Calculated properties

formula	symmetry	system	method	remark	result	experiment
TaNbAu	P4/nmm	-	r²SCAN	-	theoretical density 14.72 g/cm³; mean NN distance 2.829 Å; lattice parameter a 3.364 Å; unit-cell parameter c 9.390 Å; average distance from the Au site to its 14 nearest neighbors 3.023 Å	-
ZnMoO4	I41/a	at 12 GPa	HSE06	-	calculated E<sub>gap</sub> 2.98 eV	ZnMoO4 (wolframite, P2/c) at ambient pressure: band gap 3.22 eV
ordered ScInSe<sub>2.5</sub>S<sub>0.5</sub>	No. 8	-	r²SCAN+D3(BJ)	-	bulk modulus B<sub>0</sub> 36 GPa	-
ordered TiGa<sub>0.5</sub>Al<sub>0.5</sub>	No. 225	-	PBEsol+DMFT	-	maximum PM-phase persistent d-shell moment 0.311 Bohr magnetons; largest instantaneous d-shell moment m<sub>inst</sub> 1.662 Bohr magnetons; effective mass enhancement 1.274	-
MgHfZnGa	Pmmm	-	HSE06	-	cell volume per atom 17.6 A^3/atom	-
zinc-blende AlAs	No. 216	+3% uniaxial deformation along [110]	HSE06	-	calculated E<sub>gap</sub> 1.88 eV	unstrained AlAs (F-43m): band gap 2.16 eV (298 K)
As<sub>2</sub>Ca<sub>2</sub>Sr	No. 164	-	r²SCAN	-	effective mass of electrons 0.71 m_e	-
Br<sub>2</sub>CaH<sub>4</sub>O<sub>2</sub>	No. 12	-	DSH	-	calculated smallest direct gap 8.488 eV	-
tetragonal scheelite BiVO4	I41/a	-1.5% biaxial strain in the (110) plane	PBEsol	-	static relative permittivity 45.4	unstrained BiVO4 (C2/c): static permittivity 68 (ceramic, microwave frequency)
In<sub>3</sub>IrPdTi<sub>3</sub>	No. 174	-	PBEsol	-	cell volume per atom 17.5 A^3/atom	-
Ge<sub>6</sub>LaPt<sub>2</sub>Sr	No. 38	-	PBEsol	-	bulk modulus B<sub>0</sub> 99 GPa	-
LuTaO4	P2/c	-	MACE-MPA-0 (machine-learned potential)	-	lowest zone-center optical phonon frequency (negative if imaginary) 86.34 cm-1	-
AlGaO<sub>2</sub>S<sub>2</sub>Zn	No. 5	(001)-plane biaxial strain: -1%	HSE06	-	lattice parameter a 6.700 Å; b 9.209 Å; unit-cell parameter c 4.896 Å; theoretical density 3.740 g/cm³; mean NN distance 1.953 Å; shortest Al nearest-neighbour distance 1.771 Å	-
ordered YP<sub>0.5</sub>Sb<sub>0.5</sub>	No. 123	-	r²SCAN	-	formation energy from the elements -1.53 eV atom⁻¹	-
HfPdAgAl	F-43m	-	PBEsol	-	electrical resistivity at 300 K 41.4 uOhm cm	-
Cu<sub>3</sub>Ta	No. 187	-	r²SCAN	-	phonon-induced electrical resistivity parallel to the basal plane at 300 K 22.82 uOhm cm; phonon-limited resistivity along the c axis at 300 K 31.86 uOhm cm; electron-phonon coupling strength λ 0.961; 300 K electron mean free path 4.188 nm	-
Al<sub>3</sub>NP<sub>2</sub>	No. 44	P = 20 GPa	B1WC	-	calculated smallest direct gap 0.641 eV	-
Al2In2N2PAs	Pmm2	-1% biaxial strain in the (100) plane	r²SCAN	without LO-TO splitting	highest Γ-point phonon frequency 589 cm-1	-
B2 MnPd	No. 221	-	PBEsol+SOC	not the ground state	density of states N(E) averaged over approximately E<sub>F</sub> ± 0.2 eV 0.579 states/eV per atom; largest on-site spin moment 3.915 Bohr magnetons; highest atom-resolved orbital moment m<sub>L</sub> in absolute value 0.027 Bohr magnetons	MnPd (P4/mmm): ordered moment 4.4 μB (for Mn, neutron diffraction)
GaRh<sub>4</sub>Sc<sub>2</sub>Zn	No. 123	-	PBEsol	-	formation energy from the elements -0.88 eV atom⁻¹	-
HfMgN<sub>2</sub>	No. 156	-	r²SCAN	-	lowest zone-center optical phonon frequency (negative if imaginary) 142.5 cm-1	-
In<sub>2</sub>Pd	No. 140	(100)-plane biaxial strain: +1.6%	r²SCAN	-	lowest zone-center optical phonon frequency (negative if imaginary) 70.39 cm-1	-
gamma-Ge<sub>3</sub>N<sub>4</sub>	No. 227	+2% uniaxial deformation along [001]	Hartree-Fock	-	E(ε) − E(0) 4.399 meV atom⁻¹; stress along the uniaxial loading direction (positive for tension) 7.293 GPa	-
Hf<sub>2</sub>OSn<sub>2</sub>	No. 164	-	HISS	-	lowest zone-center optical phonon frequency (negative if imaginary) 39.14 cm-1	-
Br<sub>2</sub>CsF<sub>4</sub>RbTe	No. 119	-	SevenNet-0 (machine-learned potential)	-	maximum phonon frequency at Γ (simulation cell) 416.3 cm-1	-
CsF<sub>6</sub>I	No. 166	-	r²SCAN	-	effective mass of electrons 2.29 m_e	-
AgCNO	No. 11	(001)-plane biaxial strain: +1%	HSE06+D3	-	calculated smallest direct gap 4.627 eV	-
tetradymite-type Sb<sub>2</sub>SeTe<sub>2</sub>	-	P = 1 GPa	r²SCAN+D3(BJ)	-	cell volume per atom 30.0 A^3/atom	Sb2SeTe2 (R-3m) at ambient pressure: volume 30.32 Å³/atom (302 K, diffraction)
rhombohedral Ag2ScNaCl6	R3	-	HSE06	-	lattice parameter a 6.833 Å; unit-cell parameter c 18.27 Å; theoretical density 3.348 g/cm³; mean NN distance 2.559 Å; Ag–neighbour distance averaged over the 6 closest atoms 2.843 Å	-
ordered PtZr<sub>0.5</sub>Ti<sub>0.5</sub>S<sub>2</sub>Se<sub>2</sub>	No. 12	-	BEEF-vdW	-	polycrystalline shear modulus in the Voigt-Reuss-Hill approximation 13.67 GPa; isotropic Young's modulus in the Voigt–Reuss–Hill (VRH) scheme 33.75 GPa; ν (Hill average) 0.235	-
AlGa<sub>4</sub>InP<sub>6</sub>	No. 156	-	TASK	-	direction-averaged hole mass m<sub>h</sub> (harmonic mean) 0.393 m_e	-
γ-CuBr	F-43m	-	LDA	-	cell volume per atom 21.4 A^3/atom	volume 23.03 Å³/atom (diffraction)